Calculated properties

evGW0@r2SCAN predicts that ZnTe (P6422, hexagonal) (-2.4% strain along [1-100], no Poisson relaxation) has a theoretical smallest valence-to-conduction band gap at the same k-point of 1.716 eV. In experiments on unstrained ZnTe (F-43m), the band gap is 2.26 eV.
r2SCAN+D3(BJ)-ATM gives Al2SeSI2 (P-1, triclinic) a theoretical smallest valence-to-conduction band gap at the same k-point of 2.250 eV.
ωB97X predicts that CuTlSe2 (P-4m2, tetragonal) has a theoretical smallest valence-to-conduction band gap at the same k-point of 3.442 eV.
MN15 predicts that MgAl2GeN4 (I-42m, tetragonal) (-1.5% equibiaxial strain in (100)) has a theoretical smallest valence-to-conduction band gap at the same k-point of 6.098 eV.
HSE gives HfZr2TiO8 (P-42m, tetragonal) (+0.5% equibiaxial strain in (100)) a theoretical smallest valence-to-conduction band gap at the same k-point of 5.121 eV.
r2SCAN+D3(BJ)-ATM gives BaAl2O4 (P6322) (+3.6% shear strain between [1-100] and [0001]) a theoretical smallest valence-to-conduction band gap at the same k-point of 4.793 eV. When unstrained BaAl2O4 (P63) is measured, the band gap is 5.8 eV (approximate).
PBE0 gives Sr2AuAs (Fm-3m, cubic) a theoretical smallest valence-to-conduction band gap at the same k-point of 1.615 eV.
HSE predicts that HgSn4S5 (R-3m, rhombohedral) (lattice parameters set to PbSn4S5 values) (remark: doubtful) has a theoretical smallest valence-to-conduction band gap at the same k-point of 0.352 eV.
LDA (VWN) predicts that CsK2Cu3As2 (R-3m, rhombohedral) has a theoretical smallest valence-to-conduction band gap at the same k-point of 1.142 eV.
DD-RSH-CAM gives CsTlBr2 (R-3m) a theoretical smallest valence-to-conduction band gap at the same k-point of 5.557 eV.
HSE06+D3(BJ) gives GaCl (Cmcm, orthorhombic) (-0.8% uniaxial deformation along [001]) (remark: doubtful: it relaxed to a cell whose proportions differ from the given one's by over 8%) a theoretical smallest valence-to-conduction band gap at the same k-point of 1.710 eV, a strain energy of 0.414 meV/atom and a uniaxial stress σ (positive in tension) of -0.637 GPa.
r²SCAN predicts that BaZrO3 (P63/mmc, hexagonal) has a theoretical smallest valence-to-conduction band gap at the same k-point of 3.670 eV. Experimentally, BaZrO3 (cubic perovskite, Pm-3m) has a smallest direct gap of 5.3 eV (Γ-Γ).
HSE06+D3 gives BrCl (Cmcm) a theoretical smallest valence-to-conduction band gap at the same k-point of 3.326 eV.
RS-DDH predicts that RbLiTl2BrCl3 (Pm, monoclinic) has a theoretical smallest valence-to-conduction band gap at the same k-point of 5.511 eV.
M08-SO gives Ba3SrNb2O9 (P-3m1, trigonal) (-1.2% equibiaxial strain in (0001)) a theoretical smallest valence-to-conduction band gap at the same k-point of 7.525 eV.
MS1 gives YInOSe2 (P4/nmm, tetragonal) a theoretical smallest valence-to-conduction band gap at the same k-point of 1.180 eV.
HSE gives SrCoO6I (P312, trigonal) (lattice parameters set to SrRhO6I values) a theoretical smallest valence-to-conduction band gap at the same k-point of 4.047 eV.
DD-RSH-CAM+SOC gives BaF2 (P-62m, hexagonal) a theoretical smallest valence-to-conduction band gap at the same k-point of 11.79 eV. Measurements on BaF2 (fluorite, Fm-3m) find a smallest direct gap of 11.0 eV (single crystal, Γ15-Γ1 interband transition, above exciton peak, reflection spectra).
HSE gives delafossite ScCuO2 (R-3m) (-3.6% uniaxial strain along [0001]) a theoretical smallest valence-to-conduction band gap at the same k-point of 3.659 eV. As measured, unstrained ScCuO2 (3-layer polytype, R-3m) has an optical gap of 3.88 eV (powder, UV-vis absorption spectra).
HISS gives NaAu2PSe4 (I222, orthorhombic) (P = 1.5 GPa) a theoretical smallest valence-to-conduction band gap at the same k-point of 2.050 eV.
GGA-PBEsol gives Tl3NbO4 (Imm2) (at 6 GPa) a theoretical smallest valence-to-conduction band gap at the same k-point of 2.220 eV.
rev-vdW-DF2 gives Rh2O3(II)-type Ga2O3 (+2% uniaxial deformation along [001]) a theoretical smallest valence-to-conduction band gap at the same k-point of 2.464 eV. When unstrained Ga2O3 (β, C2/m) is measured, the smallest direct gap is 4.9 eV (ARPES).
AM05 gives AgGaS2 (I-42d) (on the lattice of AgInS2) a theoretical smallest valence-to-conduction band gap at the same k-point of 0.815 eV. Experimentally, unstrained AgGaS2 (I-42d) has a band gap of 2.73 eV.
GGA-PBEsol predicts that SnSe2O6 (P21/c, monoclinic) (+2.4% equibiaxial strain in (100)) has a theoretical smallest valence-to-conduction band gap at the same k-point of 3.489 eV.
GGA-PBEsol predicts that BaScCuS3 (Cmcm, orthorhombic) has a theoretical smallest valence-to-conduction band gap at the same k-point of 0.950 eV. When it is measured, the band gap is 2.06 eV (powder, diffuse reflection spectroscopy).
DD-PBE0 gives KNa2VO4 (I-42m, tetragonal) a theoretical smallest valence-to-conduction band gap at the same k-point of 7.710 eV.
DD-RSH-CAM predicts that Ag2ZnO2 (Ibam) has a theoretical smallest valence-to-conduction band gap at the same k-point of 2.427 eV.
HSE predicts that ilmenite-type LiNbO3 (R-3, rhombohedral) (+2% equibiaxial strain in (11-20)) has a theoretical smallest valence-to-conduction band gap at the same k-point of 5.543 eV, a strain energy of 3.875 meV/atom and an average in-plane stress (tensile positive) of 2.664 GPa. Measurements on unstrained LiNbO3 (R3c) find a smallest direct gap of 3.9 eV (single crystal, 298 K, direct transition).
N12-SX predicts that MgCa2F6 (P-31m) (+1.5% uniaxial strain along [0001]) has a theoretical smallest valence-to-conduction band gap at the same k-point of 9.304 eV.
HSE predicts that GaNbO4 (C2/m, monoclinic) (-0.75% equibiaxial strain in (001)) has a theoretical smallest valence-to-conduction band gap at the same k-point of 5.457 eV.
LDA gives Hf2ZrTiO8 (Cmm2) (+2.4% biaxial strain in the (001) plane, other dimensions held) a theoretical smallest valence-to-conduction band gap at the same k-point of 2.438 eV.
GGA-PBEsol gives NaLuPo2 (R-3m, rhombohedral) (+1.6% uniaxial deformation along [11-20]) a theoretical smallest valence-to-conduction band gap at the same k-point of 1.243 eV.